DFT results

Q: What does r²SCAN give for the SrAlIO6 (0001) surface (P-31c, no. 163)?
A: The surface energy is 1.08 J/m².

Q: What does HSE give for Sr4CoSbO8 (Cmmm, no. 65)?
A: The calculated least direct gap is 3.19 eV.

Q: What does r2SCAN+U give for double perovskite Ba2NiMoO6 (Fm-3m, no. 225)?
A: The largest atomic moment is 1.72 μB, the magnetisation is 0.00 T and the lead of parallel spins over the best other order is -14 meV per magnetic atom.
Measurements on it find an ordered moment of 2.04 μB (for Ni, neutron powder diffraction).

Task: estimate the r2SCAN+rVV10 result for SiAsSe3 (R-3, no. 148).
Answer: net magnetic moment 0.00 μB per atom